[DFT (PBEsol)] CdZnSeTe (space group P3m1, #156): lowest zone-centre optic mode frequency (negative when imaginary) = 19.71 cm-1
[hybrid DFT (HSE06)] BaYZn4 (space group Immm) (remark: doubtful: it relaxed to a cell whose proportions differ from the given one's by over 8%): lowest zone-centre optic mode frequency (negative when imaginary) = -55.03 cm-1
[hybrid DFT (HSE06)] K2GaO2F (space group P-3m1): lowest zone-centre optic mode frequency (negative when imaginary) = 90.36 cm-1
[DFT (r2SCAN)] MnNi₂Zn₄ (space group R3̄m, #166): lowest zone-centre optic mode frequency (negative when imaginary) = 53.61 cm-1
[DFT (PBEsol)] rock-salt ZrC (space group Fm-3m), -3% biaxial strain in the (110) plane: lowest zone-centre optic mode frequency (negative when imaginary) = 431.6 cm-1
[DFT (PBEsol)] AlPO4 (space group P2/c): lowest zone-centre optic mode frequency (negative when imaginary) = 287.7 cm-1, mean electronic dielectric constant ε∞ = 3.554, static refractive index n(0) averaged over directions = 1.885 [observed: AlPO4 (P3221): electronic permittivity = 2.35 (along c, optical value quoted from Weber's handbook); AlPO4 (berlinite, P3121): refractive index = 1.524 (mean of ordinary and extraordinary indices, wavelength not clearly stated)]
[DFT (PBEsol)] YLuPAsO8 (space group I-4m2), on the lattice of YLuVAsO8: lowest zone-centre optic mode frequency (negative when imaginary) = 120.9 cm-1, mean electronic dielectric constant ε∞ = 3.505, static refractive index n(0) averaged over directions = 1.872, ne − no = 0.126
[DFT (PBEsol)] discandium trisulfide (space group R3̄, #148), at a pressure of 0.5 GPa: lowest zone-centre optic mode frequency (negative when imaginary) = 123.9 cm-1, mean electronic dielectric constant ε∞ = 8.302, static refractive index n(0) averaged over directions = 2.881, ne − no = -0.129
[DFT (r2SCAN)] Cu2Al2S3Te (space group C2), +2.25% biaxial strain in the (100) plane, other dimensions held: lowest zone-centre optic mode frequency (negative when imaginary) = 67.44 cm-1, mean electronic dielectric constant ε∞ = 6.674, static refractive index n(0) averaged over directions = 2.583
[CHGNet 0.3.0 (machine-learned potential)] titanium(IV) selenide (space group P2₁/c, #14): lowest zone-centre optic mode frequency (negative when imaginary) = 53.62 cm-1
[DFT (PBEsol)] PbSn₂S₃ (space group Immm, #71): lowest zone-centre optic mode frequency (negative when imaginary) = -32.83 cm-1
[DFT (PBEsol)] In₄NSbPAs (space group Cm, #8): lowest zone-centre optic mode frequency (negative when imaginary) = 36.92 cm-1
[HSEsol] Ru7Pd (space group Im-3m), on the lattice of Fe7Pd: lowest zone-centre optic mode frequency (negative when imaginary) = -347.9 cm-1
[DFT (PBEsol)] NbRu2Pt (space group P4/mmm), +1.12% shear strain between [100] and [001]: lowest zone-centre optic mode frequency (negative when imaginary) = 133.4 cm-1
[DFT (PBEsol)] ilmenite-type NaNbO3 (space group R-3), -2% biaxial strain in the (0001) plane: lowest zone-centre optic mode frequency (negative when imaginary) = 157.5 cm-1, mean electronic dielectric constant ε∞ = 3.996, static refractive index n(0) averaged over directions = 1.999, ne − no = -0.410
[DFT (PBEsol)] NbWSi₂C₄ (space group P3m1, #156): lowest zone-centre optic mode frequency (negative when imaginary) = 80.10 cm-1